Calculated properties

InN, (11-20)-oriented film, about 7 Å thick, with Ga for the outermost In
functional: PBEsol
electron affinity: 4.92 eV

In2Ga2AlAs5 [R3m, rhombohedral], (11-20) face, 4.1 Å film
functional: PET-OMAD-S (machine-learned potential)
surface energy γ: 0.51 J m-2

IrSbS [Pmn21]
functional: PET-OMAD-S (machine-learned potential)
remark: without LO-TO splitting
highest Γ-point phonon frequency: 355 1/cm

ZnHgTi2O4Cl4, nanosheet
functional: PBE
mean nearest-neighbour distance: 2.134 Å
z_max − z_min of the atomic positions: 5.725 Å
unit-cell parameter a: 6.861 Å
b: 7.477 Å
average distance from Zn to its 6 nearest neighbors: 2.343 Å
average distance from Hg to its 6 nearest neighbors: 2.516 Å

NiSeS [P21/c, monoclinic], (001) face, 11.4 Å film
functional: optB88-vdW
remark: doubtful: it includes the strain energy of another functional's geometry
surface energy γ: 0.34 J m-2

β-GaN, (110) face, 8.0 Å film
functional: PBEsol
IP: 5.81 eV
measured: GaN (P63mc): ionisation energy = 7.5 eV (p-type; sum of electron affinity and band gap)

Ni2GeO4 [Fd-3m], neutral H interstitial, 28-atom cell
functional: WC
net spin magnetic moment per cell: 15 Bohr magnetons
maximum local spin moment: 1.514 Bohr magnetons

CaBi2 [Cmcm, orthorhombic]
functional: PET-OMat-S (machine-learned potential)
ΔEf: -0.51 eV/atom

Sn3Si7 [R3m], Bi substituting for Sn (site 2 of 3), 1 in 12
functional: LDA
remark: doubtful: it includes the strain energy of another functional's geometry
ΔE_sub: 1.01 eV

KNaTeO3 [P3, trigonal]
functional: MACE-MPA-0 (machine-learned potential)
remark: doubtful: the cell and its end members may not have kept one structure
energy relative to the composition-weighted average of K2TeO3 and Na2TeO3 in their P-3 forms: 20.97 meV atom⁻¹

Li4NH [I41/a, tetragonal]
functional: HSE06@PBE
calculated energy gap: 3.15 eV

MgWO4 [I41/amd, tetragonal], (110) face, 9.5 Å film
functional: PBEsol
electron affinity: 3.37 eV

inverse Heusler Mn2RuSi, (110) face, 8.1 Å film
functional: PBE
remark: doubtful: it includes the strain energy of another functional's geometry
surface energy γ: 2.61 J m-2

Zr3CN2 [P-3m1], neutral H interstitial, 24-atom cell
functional: PBEsol
density of states N(E) averaged over approximately EF ± 0.4 eV: 0.281 states/eV per atom

HfZrSe2Te2 [P2/m, monoclinic]
functional: r2SCAN
density of states N(E) averaged over approximately EF ± 0.4 eV: 0.185 states/eV per atom

scheelite LaNbO4, (001) face, 8.8 Å film
functional: rev-vdW-DF2
remark: doubtful: it includes the strain energy of another functional's geometry
surface energy γ: 0.90 J m-2

InGaSb2 [P3m1], neutral Sb vacancy (site 1 of 6), 36-atom cell, from the pure elements
functional: MACE-MPA-0 (machine-learned potential)
ΔEf: 1.79 eV

half-Heusler TiPtSn [F-43m]
functional: LDA
calculated largest Eg near the Fermi energy: 0.791 eV
calculated highest occupied to lowest unoccupied eigenvalue gap: 0.791 eV

Hg3B2O6 [R-3c]
functional: PBE+D3(BJ)
volume per atom: 14.2 Å3/atom
measured: volume = 13.55 Å³/atom (293 K, diffraction)

TiMo [Cmmm], (010) surface, 4.6 Å film
functional: PBEsol
vacuum work function: 4.69 eV

HfTaS2Te2 [P2/m], sheet, 1 layer
functional: optB86b-vdW
density of states N(E) averaged over approximately EF ± 0.2 eV: 0.518 states/eV per atom

Pb3SSeTe [P3m1, trigonal]
functional: PBE
remark: doubtful: it includes the strain energy of another functional's geometry
ΔEf: -0.48 eV/atom

InSnPBr [R3m], neutral Sn vacancy, 28-atom cell, from the pure elements
functional: SevenNet-l3i5 (machine-learned potential)
ΔEf: 0.31 eV

MgZnO2 [P3m1, trigonal], point defect V_O^{×} (next to 1 Mg and 3 Zn), under +1.5% of biaxial strain in the (0001) plane, 36-atom cell
functional: LDA
average displacement of first-nearest-neighbor atoms away from the defect site: -0.114 Å
largest host-atom relaxation distance: 0.216 Å